DFT results

formula & symmetry & case & measured & functional & remark & result \\
\hline
ScCdInO4 & R3m & at 7.5 GPa & - & DFT-PBEsol & without LO-TO splitting & highest Γ-point phonon frequency 620 cm^-1 \\
Pb$_2$SbAuTe$_5$ & P3m1 & - & - & DFT-PBEsol & - & N(E) within ~0.2 eV of E$_F$ 0.635 states/eV per atom \\
L10 PdZn & P4/mmm & +2% strain applied along the [100] axis & unstrained PdZn (P4/mmm): volume 14.06 Å³/atom (diffraction) & MACE-MPA-0 (machine-learned potential) & - & mean atomic volume 14.5 Å^3/atom \\
CoPd & P-6m2 & - & CoPd (alloy, Fm-3m): ordered moment 2 μB (for Co, neutron diffuse scattering) & DFT-PBEsol & - & N(E) within ~0.2 eV of E$_F$ 1.029 states/eV per atom; mean magnitude of the group velocity on the Fermi surface 3.305 10⁵ m/s; degree of spin polarisation around E$_F$ -73.70 %; largest on-site spin moment 1.912 μB \\